{"formula": "Te3Se", "sg": "P3m1", "xc": "HSE06", "remark": "without spin-orbit coupling", "calculated band gap [eV]": 0.4}
{"formula": "Sr2PaP3", "sg": "Immm", "xc": "r2SCAN+rVV10", "lowest Γ-point optical vibrational wavenumber [cm^-1]": 65, "highest phonon frequency at Γ with the non-analytical term correction [cm^-1]": 319, "mean wavenumber of the polar vibrational modes [cm^-1]": 80}
{"formula": "CsSb(SO₄)₂", "sg": "P3̄, No. 147", "xc": "rev-vdW-DF2", "calculated smallest valence-to-conduction band separation at the same k-point [eV]": 4.13}
{"formula": "AgAuSiSe₃", "sg": "Cc, No. 9", "case": "temperature: 600, bands: hse06, carriers: electrons, doping: 19", "xc": "AMSET without the carriers' screening of phonons (r2SCAN's bands fitted to HSE06's, with spin-orbit coupling)", "AMSET-calculated electron mobility μe at 600 K [cm2/V·s]": 24, "AMSET electron mobility along the second-best axis at 600 K [cm2/V·s]": 16, "relative contribution of polar optical phonons to electron scattering in the pure crystal at 600 K [%]": 90, "polar optical phonon scattering rate of electrons in the pure crystal at 600 K [per ps]": 114.5, "electron drift mobility μ computed using AMSET at a carrier density of 10¹⁹ cm⁻³ and 600 K [cm2/V·s]": 20, "electrical conductivity σ calculated with AMSET for 10¹⁹ cm⁻³ electron doping at 600 K [S/cm]": 32}
{"formula": "BaLa₂Au₂ZnSb₄", "sg": "I4̄2d, No. 122", "xc": "r2SCAN+rVV10", "atomic volume [Å^3/atom]": 27}
{"formula": "Mo₂B", "sg": "Fddd, No. 70", "case": "(100) surface", "xc": "r2SCAN", "surface energy γ [J m⁻²]": 3.2}
{"formula": "Na₃W₂O₇", "sg": "Cmc2₁, No. 36", "case": "(100) surface", "xc": "r2SCAN+rVV10", "WF [eV]": 2.2}
{"formula": "NaCuF4", "sg": "I4/mcm", "xc": "r2SCAN", "net magnetic moment μ [μB/atom]": 0.0}
{"formula": "Ba2AuP", "sg": "Cmcm", "xc": "HSE06", "calculated smallest valence-to-conduction band separation at the same k-point [eV]": 1.02}
{"formula": "Sr₂WO₅", "sg": "Pnma, No. 62", "xc": "r2SCANh", "ΔHf [eV/atom]": -2.9}
{"formula": "Zn4InO5(NO3)", "sg": "P21", "xc": "r2SCAN+rVV10", "D_calc [g/cc]": 5.12, "decomposition energy ΔEd (compound minus competing phases) [meV/atom]": 120, "energy of cohesion [eV/atom]": 3.90}
{"formula": "ordered Mg₀.₈₇₅Zn₀.₁₂₅O", "sg": "Fm3̄m, No. 225", "xc": "HSE06", "calculated band gap [eV]": 5.8}
{"formula": "orthoferrite SmFeO3", "sg": "Pnma", "case": "(121) surface", "xc": "r2SCAN+U", "remark": "4f levels left out", "VBM depth below vacuum [eV]": 5.9}
{"formula": "ThCoSb", "sg": "F-43m", "case": "temperature: 300", "xc": "derived from AMSET without the carriers' screening of phonons (r2SCAN's bands fitted to HSE06's, with spin-orbit coupling), and from the phonons' Boltzmann equation (r2SCAN)", "figure of merit zT at 900 K and optimal hole doping, with κl scaled from its 300 K value": 2.10}
{"formula": "NaZnBr₃", "sg": "R3̄, No. 148", "xc": "HSE06", "HSE06 main Raman peak position in the region above 50 cm⁻¹ [cm^-1]": 159, "HSE06 differential Raman cross section per unit volume of the most intense peak above 50 cm⁻¹ [10⁻⁹ per cm and steradian]": 68.5, "sum of HSE06 scattering efficiencies of all Raman peaks above 50 cm⁻¹ excluding longitudinal optical phonons [10⁻⁹ per cm and steradian]": 173.8, "area of the dominant Raman line normalised to that of the whole spectrum, from the HSE06 hybrid functional [%]": 39, "HSE06 maximum zone-center phonon frequency without the non-analytical term correction [cm^-1]": 174}
{"formula": "In6Ga4Te25", "sg": "C2/m", "xc": "an independent-particle absorption spectrum (r2SCAN+rVV10, shifted to HSE06's gap)", "IPA birefringence Δn(0) in the static limit": 0.898, "spread of the absorption onset energy E_onset between polarisations [eV]": 0.18, "zero-frequency IPA refractive index n(0)": 3.58, "ion-clamped dielectric constant within the independent-particle approximation (IPA)": 12.82, "theoretical maximum solar cell efficiency for a film 50 nm thick [%]": 11.4, "calculated absorption onset relative to the band gap [eV]": 0.60}
{"formula": "FeCoSi4", "sg": "R-3m", "case": "(01-12) surface", "xc": "r2SCAN", "WF [eV]": 5.1}
{"formula": "full-Heusler Co₂MnAl", "xc": "r2SCAN", "D_calc [g/cc]": 7.31, "decomposition energy ΔEd (compound minus competing phases) [meV/atom]": 8, "energy of cohesion [eV/atom]": 4.42, "DOS(EF) [per eV per atom]": 0.41}
{"formula": "TiMo4N3", "sg": "I4/mmm", "xc": "LDA", "net magnetic moment μ [μB/atom]": 0.0}
{"formula": "LiCuSb₂Te₄", "sg": "R3m, No. 160", "case": "(101̄4) surface", "xc": "r2SCAN", "surface energy γ [J m⁻²]": 0.2}
{"formula": "ScTe", "sg": "P6̄m2, No. 187", "xc": "r2SCAN+rVV10", "incompressibility [GPa]": 68}
{"formula": "HfTi₂Nb₄Mo", "sg": "R3̄m, No. 166", "case": "(011̄5) surface", "xc": "PBEsol", "WF [eV]": 4.2}
{"formula": "TiTa₂", "sg": "P3̄m1, No. 164", "case": "(011̄1) surface", "xc": "r2SCAN+rVV10", "surface energy γ [J m⁻²]": 2.6}
{"formula": "TcMn₃Si₄", "sg": "R3, No. 146", "xc": "r2SCAN", "net magnetic moment μ [μB/atom]": 0.9}
{"formula": "rutile HfO₂", "xc": "r2SCAN", "atomic volume [Å^3/atom]": 13, "expt.": "HfO2 (P21/c): volume = 11.53 Å³/atom (diffraction)"}
{"formula": "Hf₃Ti₂SiO₁₂", "sg": "I4₁/a, No. 88", "xc": "HSE06", "calculated band gap [eV]": 4.9}
{"formula": "BiNbO₄", "sg": "C2/c, No. 15", "case": "gap: HSE06, wavelength: 450, thickness: 500", "xc": "r2SCAN", "calculated Kane energy at the minimum direct band gap [eV]": 2.35}
{"formula": "CuAgP4", "sg": "P-1", "xc": "HSE06", "calculated band gap [eV]": 1.2}
{"formula": "ordered GeTe₀.₅Se₀.₅", "sg": "R3̄m, No. 166", "xc": "HSE06", "calculated smallest valence-to-conduction band separation at the same k-point [eV]": 0.52, "D_calc [g/cc]": 6.03, "decomposition energy ΔEd (compound minus competing phases) [meV/atom]": 90}
{"formula": "PbMnGeO₅", "sg": "Pbam, No. 55", "xc": "r2SCAN+U", "net magnetic moment μ [μB/atom]": 0.0}
{"formula": "SiSeS", "sg": "Pmmn, No. 59", "xc": "r2SCAN+rVV10", "incompressibility [GPa]": 35}
{"formula": "GeO₂", "sg": "Pmn2₁, No. 31", "case": "temperature: 300", "xc": "Boltzmann equation in PET-MAD, on a structure that the potential relaxed and DFT didn't", "wave-like tunneling fraction of κL at 300 K from the Boltzmann transport equation with a machine learning potential [%]": 3.27, "Γ_4ph/Γ_total of heat-carrying modes (300 K, BTE, ML potential) [%]": 2.5, "phonon mean-free-path at a normalised accumulated thermal conductivity of 0.5 at 300 K (Peierls–Boltzmann equation, ML interatomic potential) [nm]": 50.9, "κph(300 K) along a from Boltzmann transport with a machine-learned force field [W/(m K)]": 35.15, "κ_lat along the b axis at 300 K from the phonon Boltzmann equation with a machine-learned potential [W/(m K)]": 13.55, "lattice thermal conductivity along [001] at 300 K obtained by solving the BTE with MLIP force constants [W/(m K)]": 20.73, "expt.": "GeO2 (P42/mnm): thermal conductivity = 52.9 W/(m K) (film, 1100 nm, along c, 300 K, time-domain thermoreflectance)"}